DFT results

According to HSE06@PBE, Zn2Ge3Pb3O8 in P4mm has a computed minimum direct band gap of 2.214 eV. At the PBE+D3(BJ) level, ordered Cd0.5Zn0.5Cl2 in C2/m (+2.4% biaxial (100) strain at constant perpendicular cell length) shows a computed minimum direct band gap of 3.611 eV. According to PBE, TiSe2O6 in P2_1/c has a computed minimum direct band gap of 2.571 eV. At the LDA level, In4Se3S in P3m1 shows a computed minimum direct band gap of 0.196 eV. At the PBE0 level, Al3BN4 in Pm shows a computed minimum direct band gap of 6.415 eV. According to r2SCAN, Ga3AsSb2 in I-4m2 (on the lattice of Al3AsSb2) has a computed minimum direct band gap of 0.179 eV. According to GW (G₀W₀@PBEsol), ordered In0.5Al0.5Sb0.5As0.5 in Pmm2 has a computed minimum direct band gap of 0.625 eV. According to PBEsol, Ge5SiN8 in R-3m (-0.8% biaxial strain in the (0001) plane) has a computed minimum direct band gap of 2.130 eV. According to HSEsol, GaAs in F-43m (on the lattice of GaP) has a computed minimum direct band gap of 2.041 eV. Experimentally, unstrained GaAs (zincblende, F-43m) has a band gap of 1.4 eV. At the vdW-DF-C09 level, ordered Sc0.5Al0.5BN2 in R3m (lattice fixed to that of GaAlB2N4) shows a computed minimum direct band gap of 2.744 eV. According to HSE06@PBE, MgZn2O3 in Cmc2_1 (uniaxial strain ε = -0.8% along [010]) has a computed minimum direct band gap of 3.097 eV. When MgZn2O3 (alloy, P63mc) is measured, the band gap is 3.99 eV (film, optical transmission). At the PBE0@PBE level, villiaumite (NaF) shows a computed minimum direct band gap of 8.945 eV. Experimentally, it has a band gap of 11.5 eV (approximate value).